Calculated properties

r2SCAN+rVV10 gives layered lithium chromium oxide a maximum magnetic moment on an individual atom of 2.36 μ_B, a saturation magnetization of 0.00 T and an energy of the lowest non-ferromagnetic order relative to the ferromagnetic state of -70 meV per magnetic atom. When LiCrO2 (R-3m) is measured, the ordered moment is 2.68 μB (for Cr, give or take 0.13).
DFT-r2SCAN predicts that RuO(PO4) in P4/n has a maximum magnetic moment on an individual atom of 1.16 μ_B, a saturation magnetization of 0.00 T and an energy of the lowest non-ferromagnetic order relative to the ferromagnetic state of -233 meV per magnetic atom.
DFT-PBEsol gives Zr3Cr4Ge4 in I4/mmm a maximum magnetic moment on an individual atom of 1.66 μ_B, a saturation magnetization of 0.00 T, a magnitude of the spin polarisation P at the Fermi energy of 0.0 % and an energy of the lowest non-ferromagnetic order relative to the ferromagnetic state of -80 meV per magnetic atom.
DFT-PBE gives RbCrO2 in R-3m, no. 166 a maximum magnetic moment on an individual atom of 2.41 μ_B, a saturation magnetization of 0.00 T and an energy of the lowest non-ferromagnetic order relative to the ferromagnetic state of -7 meV per magnetic atom.
r2SCAN+U predicts that Ca4Mn4ScO11 in P1, no. 1 has a maximum magnetic moment on an individual atom of 4.21 μ_B, a saturation magnetization of 0.00 T and an energy of the lowest non-ferromagnetic order relative to the ferromagnetic state of -4 meV per magnetic atom.
r2SCAN+rVV10 gives RbCo2Sb2 in I4/mmm a maximum magnetic moment on an individual atom of 1.56 μ_B, a saturation magnetization of 0.00 T, a magnitude of the spin polarisation P at the Fermi energy of 0.0 % and an energy of the lowest non-ferromagnetic order relative to the ferromagnetic state of -43.9 meV per magnetic atom.
DFT-PBE gives CeYAl2O6 in Pmc2_1, no. 26 a maximum magnetic moment on an individual atom of 0.92 μ_B, a saturation magnetization of 0.11 T and an energy of the lowest non-ferromagnetic order relative to the ferromagnetic state of 0.0 meV per magnetic atom.
DFT-r2SCAN predicts that GdBi2O4I in P4/mmm, no. 123 has a maximum magnetic moment on an individual atom of 6.89 μ_B, a saturation magnetization of 0.00 T and an energy of the lowest non-ferromagnetic order relative to the ferromagnetic state of -1 meV per magnetic atom.